Sc3URe8 in P3m1 was studied in GGA-PBEsol, where its unit cell dimension a equals 5.243 Å and its c equals 8.627 Å.
A neutral W-on-Ta antisite defect in Ta3W in R-3m (32-site supercell, μ_W at the W-rich limit) was studied in HSE (remark: doubtful: it includes the strain energy of another functional's geometry), where its E_f equals -0.24 eV.
Within GGA-PBEsol, the (10-11) surface plane of LaMn6Sn4Ge2 in P6/mmm (thickness t = 4.1 Å) is found to have a nearest-neighbor distance averaged over all atoms of 2.605 Å, a film thickness t from the outermost nuclear positions of 3.350 Å and a min. internuclear distance of 2.460 Å.
Within SevenNet-l3i5 (machine-learned potential), a neutral Li-on-Sn antisite in Li2SnF6 in P42/mnm (36-atom cell, from the pure elements) (remark: doubtful) is found to have an E_f of 8.45 eV.
Within r²SCAN, Nb at the Ti position (next to 7 Co and 7 Ti) in Ti4Co3 in R-3 (on 1 of 16 sublattice sites) (remark: doubtful) is found to have a unit cell dimension a of 11.35 Å, a c of 5.234 Å, a doped-site bond distance d_avg, averaged over the 14 nearest neighbours of 2.814 Å and a relative change in mean atomic volume of 0.613 %.
Within r²SCAN, the (100) surface of NbPt2 in Immm (5.6 Å film) is found to have an electronic DOS in a window of about ±0.2 eV centered on the Fermi energy of 1.023 states/eV per atom.
Within PBEsol+DMFT, a neutral C vacancy (9-fold site) in ZrCoC in P-62m (27-atom cell) is found to have a maximum long-time d-shell magnetic moment in the paramagnetic phase of 0.628 Bohr magnetons and a maximum short-time (τ = 0) d-shell moment of 1.518 Bohr magnetons.
Within MVS, a neutral missing P atom in BaPdP in P-6m2 (24 atoms per supercell) (remark: doubtful) is found to have an electronic DOS in a window of about ±0.4 eV centered on the Fermi energy of 0.405 states/eV per atom.
Within GGA-PBEsol, Co substituting for Al in MoAl12 in Im-3 (8.33% Co) is found to have a unit cell dimension a of 7.432 Å, a doped-site bond distance d_avg, averaged over the 11 nearest neighbours of 2.700 Å and a relative change in mean atomic volume of -4.111 %.
A neutral P-on-In antisite in In2Al2PAs3 in P-4m2 (32-atom cell) was studied in r2SCANh (remark: doubtful), where its theoretical maximum gap around the Fermi energy equals 0.519 eV.
Within r²SCAN, a neutral Mo-on-Rh antisite defect in WMoRuRh in Pmmm (32 atoms per supercell) is found to have a mean radial displacement of the defect's first coordination shell (positive outward) of 0.025 Å and a largest displacement of a host atom of 0.047 Å.
The (11-20) surface plane of SrPdSb in P63/mmc (thickness t = 11.2 Å) was studied in r²SCAN, where its electronic DOS in a window of about ±0.4 eV centered on the Fermi energy equals 0.771 states/eV per atom.
The (010) surface of W3Mo2Ni in Amm2 (9.7 Å film) was studied in HSE (remark: doubtful: it includes the strain energy of another functional's geometry), where its specific surface energy equals 3.41 J m-2.
BeSe in P-3m1 was studied in PET-OMat-S+D3(BJ) (machine-learned potential), where its G_Hill equals 22.97 GPa, its aggregate Young's modulus Y (VRH) equals 57.55 GPa, its elastic stiffness coefficient c11 equals 144.2 GPa, its elastic stiffness coefficient c12 equals 41.56 GPa, its elastic stiffness coefficient c13 equals 5.52 GPa and its elastic stiffness coefficient c33 equals 38.61 GPa.
Within HSE06+D3(BJ), Br at the Se position (next to 3 Sn) in TaSn3S4Se4 in P2/m (on 1 of 8 sublattice sites) is found to have an electronic DOS in a window of about ±0.4 eV centered on the Fermi energy of 0.211 states/eV per atom.
Within r2SCAN+SOC, the (110) surface of HfTa3Si2 in Fmm2 (8.8 Å film) is found to have an E_vac − EF of 3.91 eV.
W substituting for Nb (next to 8 Nb) in Nb3Rh in P4/mmm (1 in 24) was studied in r²SCAN, where its substitution energy equals 0.21 eV.
BaCa2Au2 in Cmc21 was studied in BEEF-vdW, where its electronic DOS in a window of about ±0.4 eV centered on the Fermi energy equals 0.725 states/eV per atom.
Within r²SCAN, a neutral Ga vacancy (site 1 of 3) in HfFe6Ga6 in Immm (26-atom cell, from the pure elements) is found to have an E_f of 1.99 eV.
Pt5Al in P4/mmm was studied in PET-OMat-S (machine-learned potential), where its mean atomic volume equals 15.2 Å³ per atom.
Ge at the Ga position (next to 3 As and 1 P) in Ga3Al3P2As4 in Pmm2 (on 1 of 6 sublattice sites) was studied in HSE (remark: doubtful: it includes the strain energy of another functional's geometry), where its substitution energy equals 1.88 eV.
A neutral missing Zn atom (site 1 of 2) in Mg2Zn3Te5 in I-4m2 (30-atom supercell, referenced to the pure elements) was studied in DFT-LDA (remark: doubtful: it includes the strain energy of another functional's geometry), where its E_f equals 2.76 eV.
Within r²SCAN, the (010) surface plane of SrS2 in C2/c (thickness t = 11.2 Å) is found to have a theoretical E_gap of 1.53 eV. As measured, SrS2 (C2/c) has a band gap of 2.47 eV (nanostructure, diffuse reflectance).
The (100) surface plane of Ga5PAs4 in I-4m2 (thickness t = 6.0 Å) was studied in WC, where its theoretical E_gap equals 0.29 eV. Measurements on bulk Ga5PAs4 (alloy, F-43m) find a band gap of 1.62 eV (300 K).